DFT results

Crystal  Symmetry  Case  Functional  Result  measured
Y6Ni9Zn14  Fm-3m  -  DFT (r2SCAN)  calculated Eg 0.00 eV  -
(SF3)(SOF2)(SO3F)  P1  -  r2SCAN+D4  magnetic moment per atom 0.00 Bohr magnetons per atom  -
MgAg2Sn  Fm-3m  -  DFT-PBE  calculated Eg 0.00 eV  -
cerium ruthenium boride CeRu6B5  P-6  -  DFT (r2SCAN)  atomic volume 11.7 A^3/atom  -
K2BaS2  P-3m1  -  hybrid DFT (HSE06)  calculated Eg 3.52 eV  -
Rb4Cr2I7Br2  Cmm2  -  r2SCAN+U  E_form -1.22 eV atom⁻¹  -
thallium gadolinium copper fluoride TlGdCu2F8  I422  -  DFT (r2SCAN)  site magnetic moment (max.) 6.89 μB; magnetic polarization J 0.60 T; energy by which FM order is favored over the best competing order 0.0 meV per magnetic atom  -
lutetium tantalum nitride LuTaN2  Fm-3m  -  DFT (r2SCAN)  calculated Eg 0.55 eV  -
TbCuGe  P63/mmc  no spin  DFT (r2SCAN)  ρ_calc 8.53 g/cm3; electronic density of states at the Fermi level N(EF) 0.265 per eV per atom  -
Ba2PH  R-3m  -  r2SCAN+rVV10  magnetic moment per atom 0.00 Bohr magnetons per atom  -
Ra2BiNbO6  Cm  -  hybrid DFT (HSE06)  calculated Eg 3.12 eV  -
lithium pentaferrite  R3m  -  r2SCAN+U  site magnetic moment (max.) 3.96 μB; magnetic polarization J 0.79 T; energy by which FM order is favored over the best competing order -197 meV per magnetic atom  LiFe5O8 (P4332): saturation magnetisation 0.39 T (saturation)
Sr3TaAs3O  R3m  -  DFT-PBE  E_form -1.33 eV atom⁻¹  -
Na2S3  Cmc21  -  r2SCAN+rVV10  atomic volume 20.8 A^3/atom  -
alpha-sodium aluminum hexafluoride  -  -  PBE0  atomic volume 11.8 A^3/atom  volume 11.75 Å³/atom (diffraction)
V7B6S6  P-31m  -  DFT-PBE  bulk modulus B0 136 GPa  -
francium cesium selenide FrCsSe2  R3m  -  DFT (r2SCAN)  atomic volume 48.7 A^3/atom  -
lithium scandium selenide LiScSe2  P4_2/mmc  -  r2SCAN+D4  E_form -1.81 eV atom⁻¹  -
KNa2CrF6  P4mm  -  hybrid DFT (HSE06)  HSE06 band gap reduction on ferromagnetic spin alignment 0.66 eV; HSE06 band gap Eg for ferromagnetic ordering 3.48 eV  -
CsZnPO4  Pna21  -  DFT (r2SCAN)  magnetic moment per atom 0.00 Bohr magnetons per atom  -
Li4ZnF6  C2  -  DFT (r2SCAN)  magnetic moment per atom 0.00 Bohr magnetons per atom  -
double perovskite K2NaGaF6  -  -  hybrid DFT (HSE06)  atomic volume 14.3 A^3/atom  -
Au-Zn-Al compound Au2ZnAl  P4/mmm  -  DFT-PBE  magnetic moment per atom 0.00 Bohr magnetons per atom  -
boron orthophosphate  F-43m  -  DFT (r2SCAN)  calculated Eg 6.52 eV  -